Computed values

We ran DFT-HSE06 on thortveitite-type cadmium pyrovanadate and found that its calculated minimum direct energy gap is 4.35 eV, its D_calc is 4.67 g/cm3 and its ΔE vs. competing phases is -43 meV per atom.
When trigonal Mg2In2Se4S in P-3m1, #164 is calculated with DFT-HSE06, the calculated minimum direct energy gap is 1.67 eV and the calculated band gap including spin-orbit coupling is 1.54 eV.
We ran r2SCAN+U on orthorhombic MnGa2F6 in Imma, #74 and found that its calculated minimum direct energy gap is 2.81 eV.
In the lab, K2BaSnTe4 (cubic) shows a density of 4.745 g/cm³ (single crystal, calculated from X-ray cell). When tetragonal K2BaSnTe4 in I-42m, #121 is calculated with DFT-HSE06, the calculated minimum direct energy gap is 1.72 eV, the calculated band gap including spin-orbit coupling is 1.63 eV, the D_calc is 4.57 g/cm3 and the ΔE vs. competing phases is 5 meV per atom.
We ran DFT-HSE06 on monoclinic Mg2NbN3 in C2/c, #15 and found that its calculated minimum direct energy gap is 3.02 eV and its calculated band gap including spin-orbit coupling is 2.31 eV.
We ran HSEsol on orthorhombic LaTaO4 (lanthanum tantalate) in Pbca, #61 and found that its calculated minimum direct energy gap is 4.05 eV, its calculated band gap including spin-orbit coupling is 4.04 eV, its D_calc is 7.86 g/cm3 and its ΔE vs. competing phases is 20 meV per atom.
We ran DFT-HSE06 on GeAs4S8 in F-43m and found that its calculated minimum direct energy gap is 2.07 eV and its calculated band gap including spin-orbit coupling is 1.44 eV.
Experiment gives In2Te3 (F-43m) a smallest direct gap of 1.14 eV (298 K). Experiment gives In2Te3 (α, F-43m) a band gap of 1.2 eV (0 K). When orthorhombic In2Te3 (indium(III) telluride) in Imm2, #44 is calculated with DFT-HSE06, the calculated minimum direct energy gap is 0.98 eV and the calculated band gap including spin-orbit coupling is 0.85 eV.
When cubic Be3As2 (beryllium arsenide) in Ia-3, #206 is calculated with DFT-HSE06, the calculated minimum direct energy gap is 1.24 eV.
We ran DFT-HSE06 on tetragonal AgCuHgGeS4 in I-4, #82 and found that its calculated minimum direct energy gap is 1.04 eV.
When cubic Cs2HgTe in Fm-3m, #225 is calculated with DFT-HSE06, the calculated minimum direct energy gap is 2.69 eV and the calculated band gap including spin-orbit coupling is 2.21 eV.
As measured, Lu3Ga5O12 (Ia-3d) has an optical gap of 5.53 eV (295 K, absorption onset). When Lu3Ga5O12 garnet is calculated with DFT-HSE06, the calculated minimum direct energy gap is 5.19 eV, the calculated band gap including spin-orbit coupling is 5.18 eV, the D_calc is 7.81 g/cm3 and the ΔE vs. competing phases is -25 meV per atom.
When hexagonal Y2CSe in P63/mmc, #194 is calculated with DFT-HSE06, the calculated minimum direct energy gap is 0.99 eV and the calculated band gap including spin-orbit coupling is 0.40 eV.
Measurements on Ag2CdSiS4 (Pmn21) find a band gap of 2.56 eV (powder, diffuse reflectance). When wurtz-stannite Ag2CdSiS4 is calculated with DFT-HSE06, the calculated minimum direct energy gap is 2.20 eV and the calculated band gap including spin-orbit coupling is 2.20 eV.
In experiments on SiC (F-43m), the smallest direct gap is 6.0 eV (3C, 298 K) and the density is 3.2 g/cm³ (cubic, 298 K). We ran r2SCANh on 3C-SiC in F-43m and found that its calculated minimum direct energy gap is 5.73 eV, its D_calc is 3.24 g/cm3 and its ΔE vs. competing phases is -316 meV per atom.
We ran DFT-HSE06 on MnZr3(P2O7)4 in P1 and found that its calculated minimum direct energy gap is 3.46 eV.
Experimentally, CuAlS2 (I-42d) has a band gap of 3.5 eV (chalcopyrite, direct). We ran DFT-HSE06 on chalcopyrite copper aluminum disulfide in I-42d, #122 and found that its calculated minimum direct energy gap is 3.16 eV.
We ran r2SCAN+rVV10 on triclinic Rb2SiSeS2 in P-1, #2 and found that its calculated minimum direct energy gap is 3.13 eV.
We ran DFT-HSE06 on HgAs2O6 in P-31m and found that its calculated minimum direct energy gap is 3.41 eV and its calculated band gap including spin-orbit coupling is 2.51 eV.
When triclinic TlPdF6 in P-1, #2 is calculated with DFT-HSE06, the calculated minimum direct energy gap is 2.36 eV.
We ran DFT-HSE06 on CuHg2AlTe4 in I-4 and found that its calculated minimum direct energy gap is 1.01 eV and its calculated band gap including spin-orbit coupling is 0.76 eV.
We ran r2SCAN+rVV10 on trigonal LaAgZnAs2 in P3m1, #156 and found that its calculated minimum direct energy gap is 0.57 eV.
We ran r2SCANh on monoclinic BiZn8O5(BO3)2(OH)3 in C2, #5 and found that its calculated minimum direct energy gap is 2.08 eV, its calculated band gap including spin-orbit coupling is 1.91 eV, its D_calc is 4.63 g/cm3 and its ΔE vs. competing phases is 133 meV per atom.
We ran DFT-HSE06 on rhombohedral Rb2TiTe3O12 in R-3m, #166 and found that its calculated minimum direct energy gap is 3.71 eV.
When CuBS2 (I-42d) is measured, the optical gap is 3.61 eV (at an unstated temperature, by diffuse reflectance, on a powder). When chalcopyrite CuBS2 is calculated with DFT-r2SCAN, the calculated minimum direct energy gap is 1.95 eV.
We ran DFT-HSE06 on monoclinic ZrTaO4 in P21/c, #14 and found that its calculated minimum direct energy gap is 1.07 eV, its D_calc is 7.55 g/cm3 and its ΔE vs. competing phases is 119 meV per atom.
We ran DFT-HSE06 on tilasite (CaMg(AsO4)F) and found that its calculated minimum direct energy gap is 6.37 eV.
When post-perovskite calcium stannate is calculated with DFT-HSE06, the calculated minimum direct energy gap is 4.33 eV.
When Al2VO5 in C2/c is calculated with DFT-HSE06, the calculated minimum direct energy gap is 3.36 eV.
When monoclinic GaAlTe2Se in Cc, #9 is calculated with DFT-HSE06, the calculated minimum direct energy gap is 2.48 eV and the D_calc is 4.70 g/cm3.
When rhombohedral BaAl2Sb2O7 in R32, #155 is calculated with DFT-HSE06, the calculated minimum direct energy gap is 4.73 eV and the calculated band gap including spin-orbit coupling is 4.38 eV.
When monoclinic Sr2DyTaO6 in P21/c, #14 is calculated with DFT-HSE06 (remark: 4f levels left out), the calculated minimum direct energy gap is 5.56 eV.